BaTaNbO6 [Cm] / HSE / computed minimum vertical band gap: 5.294 eV
SrO3 [Aea2], +3% shear strain between [100] and [010] / HSE06+BSE / electron–hole binding energy of the lowest direct excitonic state: 2.552 eV
Ag2HgSnS3Se [Cm, #8], +1% uniaxial strain along [010] / HSE / computed energy band gap: 0.86 eV
LaPtIn3 [I4mm, #107] / r²SCAN / volume per atom: 24.9 A^3/atom
Ba2ZrTiO6 [Fm-3m, #225] / GGA-PBEsol / formation enthalpy: -3.34 eV per atom
SnGe7 [I-42m] / HSE (remark: doubtful) / computed minimum vertical band gap: 0.326 eV [experiment: SnGe7 (alloy, Fd-3m): band gap 0.44 eV (film, 295 K, micro-photoluminescence peak of the direct band-edge emission)]
HfZr2MoN4 [P-6m2, #187] / HSE / computed energy band gap: 0.00 eV
Cs2Y2S3Te [P3m1], -3% biaxial strain in the (0001) plane / GGA-PBEsol / energy relative to the unstrained structure: 14.59 meV per atom / average in-plane stress (tensile positive): -2.702 GPa
Hf2NbSe2Te4 [P3m1, #156], +1.5% uniaxial strain along [11-20] / HSE06+D3(BJ) / volume per atom: 25.3 A^3/atom
In2Te [C2/m, #12] / HSE (remark: doubtful) / average DOS within approximately ±0.2 eV of the Fermi level: 0.285 states/eV per atom
NiAs-type scandium monotelluride / r²SCAN / lattice parameter a: 4.142 Å / cell length c: 6.909 Å / crystal density: 5.583 g/cm³ / mean NN distance: 2.950 Å [experiment: a = 4.122, c = 6.735 Å (NiAs type), density 5.65 g/cm³ (hexagonal, 298 K)]
NaGaIn2F6 [R-3m] / HSE / computed energy band gap: 4.19 eV